Simulation summary

## Sr2Hf3O8 (C2/m)
r²SCAN results
density: 7.07 g/cm³
energy above competing phases: 69 meV/atom
cohesive energy: 7.11 eV/atom

## YGa (Cmcm)
r²SCAN results
largest atomic moment: 0.10 μB
magnetisation: 0.06 T
size of the spin polarisation at Fermi level: 42 %
lead of parallel spins over the best other order: 11.2 meV per magnetic atom

## GaAsO4 (C222_1)
r²SCAN+rVV10 results
density: 4.12 g/cm³
cohesive energy: 4.58 eV/atom
measured: GaAsO4 (hexagonal, P3121): density = 4.2 g/cm³ (calculated from X-ray cell)

## Sc2CH2 (P-3m1)
r²SCAN results
bulk modulus: 122 GPa

## ZnNiTe3O8 (C2)
r²SCAN+rVV10 results
volume: 14.1 Å³/atom

## Zr2Ni2Si3 (Cmcm), (010) surface
r²SCAN results
adsorption energy of whole H2O in r2SCAN: -0.94 eV

## PuPt (Cmcm)
r²SCAN results
energy of formation: -1.06 eV/atom

## HfMoTc (Cmcm)
r²SCAN results
volume: 16.7 Å³/atom

## Ga10Ge2O19 (P1)
r²SCAN results
bulk modulus: 101 GPa

## Sc3BO6 (Pnma), (121) surface
r²SCAN results
surface energy: 1.44 J/m2

## Ga2S3 (I41md), no spin
r²SCAN results
volume: 24.5 Å³/atom
measured: Ga2S3 (Cc): volume = 21.34 Å³/atom (294 K, diffraction)

## HeSr3Al2O6 (I4/mmm)
HSE results
calculated band gap: 5.16 eV

## Ho4CdS2 (Cmcm)
r²SCAN results
shear modulus: 37 GPa
Young's modulus: 96 GPa

## AuGa26As27 (F-43m)
HSE results
calculated band gap: 0.00 eV

## V2PdC (P6_3/mmc)
r²SCAN results
energy of formation: -0.48 eV/atom

## Sr4Ca11CuO16 (I4/mmm), (001) surface
r²SCAN results
surface energy: 0.63 J/m2

## Mg2Cd2Te3Se (C2)
r²SCAN+rVV10 results
shear modulus: 14 GPa
Young's modulus: 38 GPa

## FeSi4P4 (P1)
HSE results
calculated band gap: 1.87 eV
measured: band gap = 1.18 eV (powder, diffuse reflectance)

## SnV3O9 (Cc)
r²SCAN+U results
density: 3.28 g/cm³
energy above competing phases: 38 meV/atom

## BiScTe3 (R3m)
r²SCAN results
shear modulus: 16 GPa
Young's modulus: 39 GPa

## MoBe12 (I4/mmm), (001) surface
r²SCAN results
surface energy: 2.57 J/m2

## Ca4Ta6O19 (I23)
r²SCAN results
energy of formation: -3.19 eV/atom

## LaMg6Sn2 (P-3m1)
r²SCAN results
energy of formation: -0.27 eV/atom

## Sr3Fe2O5 (Immm)
r²SCAN+U results
shear modulus: 61 GPa
Young's modulus: 154 GPa

## BiCd2SbO6 (R3)
r²SCAN results
bulk modulus: 142 GPa

## ScIrAl (Pnma), (210) surface
r²SCAN results
surface energy: 1.56 J/m2

## Tb18DyOs35Si36 (C2)
r²SCAN results
remark: 4f moments left out
net moment: 0.00 μB/atom

## Zr3Ge (P4_2/n)
r²SCAN+rVV10 results
density: 6.87 g/cm³
energy above competing phases: 11 meV/atom
cohesive energy: 6.11 eV/atom
states at Fermi level: 0.99 per eV per atom

## Ba2VO4 (P2_1/c)
r²SCAN results
energy of formation: -2.99 eV/atom

## cubic Hf3N4, (211) surface
r²SCAN results
remark: may be polar
surface energy: 2.21 J/m2

## Lu4N2S3 (C2/m)
r²SCAN results
volume: 19.7 Å³/atom

## La16Bi15GaO48 (R3)
B3LYP results
calculated band gap with spin-orbit coupling: 4.05 eV
density: 6.39 g/cm³
energy above competing phases: 119 meV/atom